Simulation summary

AlB2-type scandium diboride (#191) by PET-OMAD-S (machine-learned potential) (remark: without LO-TO splitting) -> highest zone-center phonon frequency 767 cm⁻¹
B2 C2 Y1 (#127) by PET-OMAD-S (machine-learned potential) (remark: without LO-TO splitting) -> highest zone-center phonon frequency 1340 cm⁻¹
Pb1 S1 Se1 Sn1 (#160) by PET-OMAD-S (machine-learned potential) (remark: without LO-TO splitting) -> highest zone-center phonon frequency 183 cm⁻¹
Br1 Li1 O3 (#160) by SevenNet-0 (machine-learned potential) (remark: without LO-TO splitting) -> highest zone-center phonon frequency 790 cm⁻¹
Nb3 Ti1 (#123) by GGA-PBEsol (remark: without LO-TO splitting) -> highest zone-center phonon frequency 236 cm⁻¹
Cu2 Mo1 Ti1 (#187) by SevenNet-0 (machine-learned potential) (remark: without LO-TO splitting) -> highest zone-center phonon frequency 246 cm⁻¹
hcp Y (P63/mmc), +0.5% biaxial strain in the (0001) plane by MEAM (force field) (remark: without LO-TO splitting) -> highest zone-center phonon frequency 138 cm⁻¹
zinc-blende ZnS by GGA-PBEsol (remark: without LO-TO splitting) -> highest zone-center phonon frequency 280 cm⁻¹ [expt.: highest zone-centre phonon 277 cm⁻¹ (Raman scattering at room temperature)]